{"compound": "(11-20) In2Ga2PSb3 surface", "space_group": "R-3m", "system": "7.9 Å thick", "method": "r²SCAN", "remark": "doubtful", "density of states N(E) averaged over approximately EF ± 0.2 eV [states/eV per atom]": 0.288}
{"compound": "Zr3InC", "space_group": "Pm-3m", "system": "niobium-for-zirconium substitution, 16.7% Nb doping", "method": "LDA", "density of states N(E) averaged over approximately EF ± 0.4 eV [states/eV per atom]": 0.572}
{"compound": "GaAl6P4As3", "space_group": "Imm2", "method": "HSE06", "calculated maximum bandgap in the neighbourhood of the Fermi energy [eV]": 1.829, "calculated energy of the lowest unoccupied state relative to the highest occupied state [eV]": 1.829}
{"compound": "(110) BeZnTe2 surface", "space_group": "I-42d", "system": "4.1 Å thick", "method": "PET-OMAD-S+D3(BJ) (machine-learned potential)", "specific surface energy [J/m2]": 0.6}
{"compound": "MnCo2", "space_group": "Cmcm", "system": "(001) surface, 5.8 Å film", "method": "r²SCAN", "remark": "doubtful", "work function Φ [eV]": 5.1}
{"compound": "(010) LaYIrGa surface", "space_group": "Amm2", "system": "8.3 Å thick", "method": "PBEsol", "work function Φ [eV]": 2.9}
{"compound": "LiLa2FeO6", "space_group": "R-3", "system": "lutetium-for-lanthanum substitution, 1 in every 8 substituted", "method": "PBEsol", "remark": "not the ground state", "cell spin magnetic moment [μB]": 12, "largest atomic spin magnetic moment [μB]": 2.222}
{"compound": "Ge2Sb4S3Te5", "space_group": "Cm", "method": "r2SCAN+rVV10", "a-axis lattice constant [Å]": 7.119, "cell length b [Å]": 4.110, "length of lattice vector c [Å]": 26.90}
{"compound": "Ca2AuGa", "space_group": "P4/mmm", "system": "neutral calcium vacancy, supercell size: 32 atoms, reference: pure elements", "method": "HSE06", "remark": "doubtful: it includes the strain energy of another functional's geometry", "ΔEf [eV]": 1.0}
{"compound": "Pb2TeSe", "space_group": "Pmmm", "method": "HSE06", "calculated energy band gap [eV]": 0.8, "measured": "PbSe0.5Te0.5 (alloy, Fm-3m): band gap 0.3 eV (300 K, optical gap)"}
{"compound": "Hf2Ta2Se2TeS5", "space_group": "Cm", "method": "HSE06", "remark": "doubtful: it includes the strain energy of another functional's geometry", "ΔH_mix relative to HfTaSeTe3 (Pm) and HfTaSeS3 (Pm) [meV/atom]": 11.33}
{"compound": "(11-20) RbGaPH surface", "space_group": "P3m1", "system": "3.9 Å thick", "method": "MS1", "electron affinity χ [eV]": 1.2}
{"compound": "ScTi2PtN", "space_group": "I4/mcm", "method": "PBEsol", "minimum optical phonon frequency ω_min at the Γ point (imaginary modes negative) [cm-1]": 70.04}
{"compound": "La2InGa", "space_group": "Fm-3m", "method": "PET-OMat-S (machine-learned potential)", "remark": "without LO-TO splitting", "highest Γ-point phonon frequency [cm-1]": 116}
{"compound": "Sn2Ge3SeTe4", "space_group": "R3m", "method": "PBEsol", "remark": "without LO-TO splitting", "highest Γ-point phonon frequency [cm-1]": 167}
{"compound": "MgCdZnSe3", "space_group": "Imm2", "system": "iron-for-zinc substitution, 1 in every 5 substituted", "method": "r2SCAN+rVV10", "cell spin magnetic moment [μB]": 4, "largest atomic spin magnetic moment [μB]": 3.473}
{"compound": "Au2Cu13", "space_group": "P-1", "system": "lithium-for-gold substitution, 1 in every 4 substituted", "method": "r2SCAN+SOC", "remark": "doubtful: it includes the strain energy of another functional's geometry", "substitutional energy [eV]": -0.1}
{"compound": "K2SnSeTe", "space_group": "P-1", "system": "neutral potassium vacancy (6-fold site), supercell size: 30 atoms, reference: pure elements", "method": "r2SCAN+rVV10", "ΔEf [eV]": 2.5}
{"compound": "HgZn2S3", "space_group": "R3m", "method": "PBEsol", "remark": "without LO-TO splitting", "highest Γ-point phonon frequency [cm-1]": 335}
{"compound": "YTa3N6", "space_group": "P21/m", "method": "HSE06", "a-axis lattice constant [Å]": 8.504, "cell length b [Å]": 3.146, "length of lattice vector c [Å]": 8.832}
{"compound": "(11-20) MgZnS2 surface", "space_group": "P3m1", "system": "9.7 Å thick", "method": "r²SCAN", "IP [eV]": 6.5}
{"compound": "HfNi2Si2", "space_group": "I4/mmm", "system": "silver-for-hafnium substitution, 1 in every 5 substituted", "method": "PBEsol", "density of states N(E) averaged over approximately EF ± 0.4 eV [states/eV per atom]": 0.538}
{"compound": "CdHfBi", "space_group": "Fmmm", "method": "WC", "density of states N(E) averaged over approximately EF ± 0.4 eV [states/eV per atom]": 0.501}
{"compound": "In7NP6", "space_group": "Imm2", "system": "neutral phosphorus-on-indium antisite defect (site 4 of 4), simulation box of 28 atoms", "method": "rev-vdW-DF2", "calculated energy of the lowest unoccupied state relative to the highest occupied state [eV]": 0.164}
{"compound": "ZrSi2C3", "space_group": "Pmm2", "system": "neutral carbon-on-silicon antisite defect (site 3 of 3), supercell size: 24 atoms, reference: pure elements", "method": "PET-OMAD-S (machine-learned potential)", "ΔEf [eV]": 4.4}
{"compound": "TaW3Se7Te", "space_group": "P3m1", "system": "molybdenum-for-tungsten substitution (site 1 of 3), 16.7% Mo doping", "method": "rVV10", "spin polarisation of the electronic states near the Fermi level [%]": -1.37, "cell spin magnetic moment [μB]": 1.202, "largest atomic spin magnetic moment [μB]": 0.270}
{"compound": "CaIrO3", "space_group": "R-3", "system": "(0001) surface, 14.5 Å film", "method": "r²SCAN", "specific surface energy [J/m2]": 0.8}
{"compound": "MgInAl", "space_group": "I4mm", "method": "N12-SX", "density of states N(E) averaged over approximately EF ± 0.4 eV [states/eV per atom]": 0.377}
{"compound": "Au4FBr3", "space_group": "Cmm2", "system": "Pt substituting for Au (next to 2 Br), 1 in 16", "method": "LDA", "remark": "doubtful", "cell spin magnetic moment [μB]": 0.001, "largest atomic spin magnetic moment [μB]": 0.000}
{"compound": "(10-10) Zr3Ir2AuAl3 surface", "space_group": "P-62m", "system": "12.6 Å thick", "method": "r²SCAN", "density of states N(E) averaged over approximately EF ± 0.2 eV [states/eV per atom]": 0.523}
{"compound": "MnZnTi2O6", "space_group": "R3", "system": "neutral zinc vacancy, simulation box of 40 atoms", "method": "PBEsol", "cell spin magnetic moment [μB]": 18, "largest atomic spin magnetic moment [μB]": 3.940}
{"compound": "YScPt4Al2", "space_group": "P-6m2", "method": "PBEsol", "density of states N(E) averaged over approximately EF ± 0.4 eV [states/eV per atom]": 0.497}